First-principles data

1. GaNaP in C2/m: G0W0 with spin-orbit coupling calculated bandgap 1.29 eV
2. CuSrSF in P4/nmm: DFT-HSE06 calculated bandgap 2.92 eV; vs lab value: band gap 3.1 eV
3. Zn₆K₂O₇ in Pnnm: DFT-HSE06 calculated bandgap 2.54 eV
4. hexagonal MoTe₂: DFT-HSE06 calculated bandgap 1.12 eV; vs lab value: band gap 0.83 eV (2H hexagonal)
5. ZrPbO₄ in I4₁/a: DD-r2SCANH with spin-orbit coupling calculated bandgap 3.33 eV
6. Mg2HgZnS4 in I-42m: r2SCAN+rVV10 calculated bandgap 2.18 eV
7. YSbO₄ in P1̄: DD-r2SCANH with spin-orbit coupling calculated bandgap 5.45 eV
8. Ca₆SiO₈ in Fm3̄m: DFT-HSE06 calculated bandgap 4.35 eV
9. Ag2CdSiTe3S in Cm: DFT-HSE06 calculated bandgap 1.19 eV
10. ZnCuAgSiTe₄ in I4̄: DFT-HSE06 calculated bandgap 0.99 eV
11. K2PdO2 in Immm, start: r²SCAN: GW (G0W0 from r2SCAN) calculated bandgap 3.68 eV
12. ZnMg₃O₄ in Pm3̄m: r2SCAN+rVV10 calculated bandgap 3.05 eV
13. AlV₂B₆ in P6/mmm: DFT-PBEsol calculated bandgap 0.00 eV
14. Sn3S4 in C2/m: DFT-HSE06 calculated bandgap 0.74 eV
15. LaSb₃O₉ in Cmcm: DFT-HSE06 calculated bandgap 3.51 eV
16. GaSrP in Pnma: DFT-r2SCAN calculated bandgap 0.00 eV
17. Ca3GaAs3 in Pnma: DFT-HSE06 calculated bandgap 1.02 eV
18. GaNaTe₂ in I4/mcm: DFT-HSE06 calculated bandgap 0.86 eV
19. MgCu₂GeSe₄ in I4̄2m: DD-RSH-CAM with spin-orbit coupling calculated bandgap 1.61 eV
20. Th₄N in Pm3̄m: DFT-r2SCAN calculated bandgap 0.00 eV
21. AgLaF₄ in P6̄: G0W0 with spin-orbit coupling calculated bandgap 6.09 eV
22. MoSeS in P-3m1: r2SCAN+rVV10 calculated bandgap 0.85 eV; vs lab value: MoSeS (P3m1): optical gap 1.68 eV (film, 1 layer, photoluminescence)
23. In4Sb2S9 in P-3c1: DFT-HSE06 calculated bandgap 1.47 eV
24. AuAsS in Pca21: DFT-HSE06 calculated bandgap 0.92 eV
25. CaGeO₃ perovskite in Pnma: DD-r2SCANH with spin-orbit coupling calculated bandgap 5.13 eV
26. AgBaP in P6₃/mmc: DFT-HSE06 calculated bandgap 0.75 eV
27. alpha-V₂Zn₂O₇: DD-r2SCANH with spin-orbit coupling calculated bandgap 4.91 eV
28. ZrHgS₂ in P3̄m1: DFT-HSE06 calculated bandgap 0.05 eV
29. TiNi₄GeO₈ in Immm: r2SCAN+U calculated bandgap 2.97 eV
30. CdCu₂GeTe₂Se₂ in C2: DFT-HSE06 calculated bandgap 0.75 eV
31. NiHf₂Ge in P2₁/m: DFT-r2SCAN calculated bandgap 0.00 eV
32. Ca2SnO4 in Pbam: DD-RSH-CAM with spin-orbit coupling calculated bandgap 5.85 eV; vs lab value: band gap 5.05 eV